Calculated properties

HgS₂Sn (space group P-3m1, trigonal) / DFT (r2SCAN) (remark: without LO-TO splitting) / highest phonon wavenumber at q = 0 (without LO–TO splitting): 347 1/cm
CMo₂Si₂Sr (space group P4/mmm, tetragonal), +1.2% shear strain between [100] and [001] / DFT (PBEsol) (remark: without LO-TO splitting) / highest phonon wavenumber at q = 0 (without LO–TO splitting): 575 1/cm
6H-lead iodide (space group P3m1, trigonal) / rVV10 (remark: without LO-TO splitting) / highest phonon wavenumber at q = 0 (without LO–TO splitting): 121 1/cm [lab value: PbI2 (layered hexagonal, P-3m1): highest zone-centre phonon 94.1 cm⁻¹ (film, 300 K, Raman)]
CdMg₂O₄Zn (space group Amm2, orthorhombic) / PET-OMAD-S+D3(BJ) (machine-learned potential) (remark: without LO-TO splitting) / highest phonon wavenumber at q = 0 (without LO–TO splitting): 589 1/cm
Pb2ZnO2I2 (space group C2/m) / DFT (LDA) (remark: without LO-TO splitting) / highest phonon wavenumber at q = 0 (without LO–TO splitting): 545 1/cm
CGe₂Sn (space group R3m, rhombohedral) / HSEsol (remark: without LO-TO splitting) / highest phonon wavenumber at q = 0 (without LO–TO splitting): 632 1/cm
Sb₂Se₅Sn (space group P1, triclinic), -2.4% biaxial strain in the (001) plane / SevenNet-l3i5+D3(BJ) (machine-learned potential) (remark: without LO-TO splitting) / highest phonon wavenumber at q = 0 (without LO–TO splitting): 236 1/cm
In₅NiTi (space group P4/mmm, tetragonal) / DFT (PBEsol) (remark: without LO-TO splitting) / highest phonon wavenumber at q = 0 (without LO–TO splitting): 201 1/cm
Hg₅S₄Se (space group Imm2, orthorhombic) / PET-OMat-S (machine-learned potential) (remark: without LO-TO splitting) / highest phonon wavenumber at q = 0 (without LO–TO splitting): 251 1/cm
Pt9MgAl2 (space group P-3m1) / DFT (r2SCAN) (remark: without LO-TO splitting) / highest phonon wavenumber at q = 0 (without LO–TO splitting): 284 1/cm
Al₂LaSi₂Y (space group P-3m1, trigonal) / PET-OMAD-S (machine-learned potential) (remark: without LO-TO splitting) / highest phonon wavenumber at q = 0 (without LO–TO splitting): 430 1/cm
Cr₂Ni (space group Fd-3m, cubic) / hybrid DFT (HSE06) (remark: without LO-TO splitting) / highest phonon wavenumber at q = 0 (without LO–TO splitting): 278 1/cm
Eu₄SeTe₃ (space group R-3m, rhombohedral) / DFT (PBEsol) (remark: without LO-TO splitting) / highest phonon wavenumber at q = 0 (without LO–TO splitting): 139 1/cm
Ti4Cr (space group I4/m), +3% biaxial strain in the (001) plane, other dimensions held / hybrid DFT (HSE06) (remark: without LO-TO splitting) / highest phonon wavenumber at q = 0 (without LO–TO splitting): 288 1/cm
AsCl₆K₂Tl (space group R3, rhombohedral), +1.6% biaxial strain in the (11-20) plane, other dimensions held / MACE-MPA-0 (machine-learned potential) (remark: without LO-TO splitting) / highest phonon wavenumber at q = 0 (without LO–TO splitting): 252 1/cm
AlB2-type hafnium diboride, +3% uniaxial strain along [11-20], other dimensions held / PET-OMAD-S (machine-learned potential) (remark: without LO-TO splitting) / highest phonon wavenumber at q = 0 (without LO–TO splitting): 746 1/cm
Pt2Ge3SeTe4 (space group Imm2) / PET-OMat-S (machine-learned potential) (remark: without LO-TO splitting) / highest phonon wavenumber at q = 0 (without LO–TO splitting): 163 1/cm
Sc3CoAl3Ge2 (space group P-62m), +0.5% biaxial strain in the (10-10) plane / SevenNet-l3i5 (machine-learned potential) (remark: without LO-TO splitting) / highest phonon wavenumber at q = 0 (without LO–TO splitting): 377 1/cm
Sn3SiGe4 (space group Amm2), +1% biaxial strain in the (100) plane / DFT (r2SCAN) (remark: without LO-TO splitting) / highest phonon wavenumber at q = 0 (without LO–TO splitting): 337 1/cm
WRh3 (space group Pm-3m) / DFT (LDA) (remark: without LO-TO splitting) / highest phonon wavenumber at q = 0 (without LO–TO splitting): 222 1/cm
GeSb₄Se₇ (space group P-3m1, trigonal), +3% shear strain between [1-100] and [0001] / rVV10 (remark: without LO-TO splitting) / highest phonon wavenumber at q = 0 (without LO–TO splitting): 194 1/cm
Fe₂MoRh (space group I4/mmm, tetragonal) / DFT (PBEsol) (remark: without LO-TO splitting) / highest phonon wavenumber at q = 0 (without LO–TO splitting): 250 1/cm
vulcanite copper monotelluride (space group Pmmn, orthorhombic) / rVV10 (remark: without LO-TO splitting) / highest phonon wavenumber at q = 0 (without LO–TO splitting): 194 1/cm
AlV₅ (space group Cmmm, orthorhombic), at 10 GPa / DFT (r2SCAN) (remark: without LO-TO splitting) / highest phonon wavenumber at q = 0 (without LO–TO splitting): 424 1/cm